| Formula | Space group | System | Functional | Remark | Average volume per atom [Å^3/atom] | measured |
|---|---|---|---|---|---|---|
| tetragonal Pb2CaNAs | P4/mmm, #123 | - | BEEF-vdW | - | 24.6 | - |
| MgLuNi2P2 | P-3m1 | - | SevenNet-l3i5 (machine-learned potential) | - | 15.5 | - |
| monoclinic Co2NiCu2 | C2/m, #12 | - | PET-OMat-S (machine-learned potential) | - | 11.2 | - |
| tetragonal Ti2TaMoCu2 | P4mm, #99 | - | BLYP | - | 15.9 | - |
| CuAu-ordered InGaP2 | P-4m2 | +2.4% biaxial strain in the (001) plane | GGA-PBEsol | - | 23.1 | - |
| cubic Ni4CuIn | F-43m, #216 | - | GGA-PBEsol | - | 12.2 | - |
| SrCuBi | P4/nmm | - | DFT-LDA | - | 25.4 | - |
| monoclinic Na3Mn2BiO6 | C2/m, #12 | under 15 GPa pressure | GGA-PBEsol | - | 10.7 | - |
| orthorhombic ordered In0.25Ga0.75N | Pmm2, #25 | - | MS-B86bl | - | 12.5 | - |
| monoclinic Ca2Pd6Ga | C2/m, #12 | +1% uniaxial deformation along [100] | GGA-PBEsol | - | 17.7 | - |
| rhombohedral Hf2Nb2WC5 | R3m, #160 | - | HSE | - | 11.4 | - |
| orthorhombic NbFeNi | Pma2, #28 | - | GGA-PBEsol | - | 12.5 | - |
| tetragonal Ba2Au3Sn4As | P-4m2, #115 | - | rMS-RPBEl | - | 26.7 | - |
| monoclinic Co2Pt2NiAl | C2/m, #12 | +3% uniaxial deformation along [001] | PET-OMat-S (machine-learned potential) | - | 13.1 | - |
| monoclinic TiMo2NiSi4 | Pm, #6 | - | r²SCAN | doubtful: it relaxed to a cell whose proportions differ from the given one's by over 8% | 13.6 | - |
| tetragonal Ba4PBiSe | I4mm, #107 | - | HSE | - | 43.9 | - |
| orthorhombic BeHg3STe3 | Amm2, #38 | - | HSE | - | 29.4 | - |
| triclinic C4H5N3O5 | P-1, #2 | - | r²SCAN+D3(BJ) | - | 9.4 | volume = 9.84 Å³/atom (170 K, diffraction) |
| tetragonal Cs2TlCl5 | I4mm, #107 | - | r²SCAN | - | 37.0 | Cs2TlCl5 (Pnma): volume = 32.49 Å³/atom (diffraction) |
| Ni6Cu2Zn | Fmmm | - | GGA-PBEsol | - | 10.8 | - |
| rhombohedral TiAlO3 | R-3, #148 | (0001) biaxial strain, ε = +0.5% | MACE-MPA-0 (machine-learned potential) | - | 9.7 | - |
| hexagonal TaAl2 | P6422, #181 | - | r²SCAN | - | 16.6 | - |
| monoclinic AgAu7CuSn2 | Cm, #8 | -0.75% uniaxial deformation along [100] | GGA-PBEsol | - | 18.2 | - |
| tetragonal molybdenum monoboride (MoB) | I41/amd, #141 | - | DFT-LDA | - | 10.0 | volume = 10.23 Å³/atom (diffraction) |
| orthorhombic Cs2CaMgAg2S4 | C222, #21 | - | GGA-PBEsol | - | 28.2 | - |
| orthorhombic Cd4OS3 | Pmn21, #31 | -3% uniaxial deformation along [100] | GGA-PBEsol | - | 22.2 | - |
| HfTa2VO8 | C222 | at 3 GPa | MACE-MPA-0 (machine-learned potential) | - | 13.2 | - |
| cubic strontium zirconium oxide | Pm-3m, #221 | - | GGA-PBEsol | - | 14.1 | SrZrO3 (Pnma): volume = 13.79 Å³/atom (diffraction) |
| tetragonal Ba4Hf3S10 | I4/mmm, #139 | - | r²SCAN | - | 25.9 | - |
| orthorhombic distrontium copper trioxide (Sr2CuO3) | Immm, #71 | (100) biaxial strain, ε = -1.5% | BEEF-vdW | - | 14.9 | unstrained Sr2CuO3 (Immm): volume = 14.54 Å³/atom (diffraction) |
| monoclinic Zr2PtNiSi4 | Pm, #6 | - | r²SCAN | - | 15.9 | - |
| Ni3Sn | Pmmn | - | r²SCAN | - | 12.6 | Ni3Sn (Fm-3m): volume = 13.37 Å³/atom (diffraction) |